First-principles data

r²SCAN+rVV10 gives lithium tetrabromogallate (I-4) a density of 3.69 g/cm³, an energy above competing phases of 8 meV/atom and a cohesive energy of 2.98 eV/atom.

PBEsol, at 300 K with vibrations gives B2 TmMg (Pm-3m) a volume at 300 K with vibrations by PBEsol of 25.79 Å³ per atom. As measured, TmMg (Pm-3m) has a volume of 26.24 Å³/atom (diffraction).

r²SCAN+rVV10 gives ZrMo2O8 (C2/m) a hole mass in the heaviest direction of 4.55 mₑ, a holes' distance to the next band at their edge of 0.35 eV, an electrons' least distance to the next band, among the states near their edge of 0.21 eV and a holes' least distance to the next band, among the states near their edge of 0.17 eV.

r2SCAN predicts that Cu2Li3SbO6 (C2/m) has a density of 5.23 g/cm³, an energy above competing phases of 36 meV/atom and a cohesive energy of 4.23 eV/atom.

PBEsol predicts that LuBiMoO6 (Pca21) has a largest longitudinal piezoelectric stress coefficient of 1.92 C/m², a largest longitudinal piezoelectric strain coefficient of 15.5 pC/N, a largest longitudinal piezoelectric voltage coefficient of 69.4 mV m/N, a largest piezoelectric shear coefficient of 29.5 pC/N, a hydrostatic piezoelectric coefficient of 14.0 pC/N and a largest coupling of a longitudinal thickness vibration of 11.4 %.

PBEsol, harmonic predicts that NaK7Se3 (P6_3mc) (element: K) has a lowest optical phonon at Γ (negative if imaginary) by PBEsol of 15 cm⁻¹, a highest phonon at Γ without the LO shift by PBEsol of 167 cm⁻¹, a lowest phonon among the waves that double the cell (negative if imaginary) by PBEsol of -13 cm⁻¹, a most imaginary phonon (negative, or 0 if there is none) by PBEsol of -13 cm⁻¹ and a top of the phonon spectrum by PBEsol of 167 cm⁻¹.

PBE0 predicts that lithium metagermanate (Cmc2_1) has a calculated least direct gap of 6.51 eV and a density of 3.51 g/cm³. Measurements on it find an optical gap of 6.0 eV and a density of 3.53 g/cm³ (orthorhombic).

PBEsol gives inverse perovskite strontium lithium hydride (Pm-3m) a strongest infrared line of 626 cm⁻¹, a strength of the strongest infrared line of 7523 km/mol per formula unit, a strength per volume of all the infrared lines of 173.52 km/mol per Å³, a share of the strongest infrared line in the strength of all of 82 % and a highest vibration at Γ, without the longitudinal shift of 1088 cm⁻¹.

r2SCAN gives lithium hexafluorogallate (R3) a density of 3.53 g/cm³ and a cohesive energy of 4.38 eV/atom.

HSE06+D3 predicts that Hg3AgTe3I (Cm) has a net moment of 0.0 μB per atom.

r²SCAN+rVV10 predicts that KNaBe2F6 (Cm) has a density of 2.46 g/cm³, an energy above competing phases of 40 meV/atom and a cohesive energy of 4.86 eV/atom.

r2SCAN gives WO3 (R-3c) a density of 7.37 g/cm³ and an energy above competing phases of 35 meV/atom. Experimentally, WO3 (P21/c) has a density of 7.16 g/cm³.

r²SCAN+rVV10 gives Y3LiSiSe7 (P6_3) a net moment of 0.0 μB per atom.

r²SCAN+rVV10 gives AsTeI (Pnma) a volume of 32 Å³ per atom.

an independent-particle absorption spectrum (r²SCAN, shifted to HSE06's gap) gives B2S3 (P63/mcm) (gap: HSE06, wavelength: 589, thickness: 500) a calculated height of the onset of absorption above the band gap of 0.33 eV, a refractive index at 589 nm of 2.57 and a birefringence at 589 nm of 1.073.

r2SCAN predicts that Ag5PS4Cl2 (Amm2) has a volume of 22 Å³ per atom. As measured, Ag5PS4Cl2 (Amm2) has a volume of 21.53 Å³/atom (diffraction).

r²SCAN+rVV10 predicts that HgCdGeSe4 (I-4) has a calculated least direct gap of 1.12 eV.

HSE06 gives PaCsF6 (R-3) a calculated band gap of 6.7 eV.

r2SCAN gives 2H-TaLiSe2 (P6_3/mmc) a density of 7.92 g/cm³, an energy above competing phases of 42 meV/atom and a cohesive energy of 4.75 eV/atom.

r²SCAN, from the Fermi surface gives L12 FePd3 (Pm-3m) a mean plasma frequency of 5.62 eV.

r²SCAN+rVV10 predicts that RhLu4I5 (C2/m) has an energy of formation of -1.2 eV per atom.

r2SCAN predicts that PdHf2Ge2 (I4/mmm) has an energy of formation of -0.3 eV per atom.

r²SCAN+D4 gives Hg4ZrCl5 (Cmmm) a width of the clear window above the lowest plasmon of 0.44 eV, a width of the hyperbolic range of photon energy of 2.60 eV, a chroma C* of 9, a lightness L* of 71, a redness a* of -3 and a yellowness b* of 9.

r2SCAN predicts that tantalum oxytrifluoride (Cmcm) has an electronic permittivity of 3.11.